Calculated properties

Measurements on SnPd3 (Pm-3m) find a volume of 15.71 Å³/atom (diffraction).
Q: What does DFT (r2SCAN) give for Cu3Au-type SnPd3?
A: The volume is 16.1 Å³ per atom.